How well do first-principles methods describe Tb2Cu(SO4)2(TeO3)2 (P-1)?

Volume
- calculated, r2SCAN+U: 13.42 Å³/atom
- calculated, r2SCAN meta-GGA: 13.4 Å³/atom
- expt.: 13.54 Å³/atom (298 K, diffraction)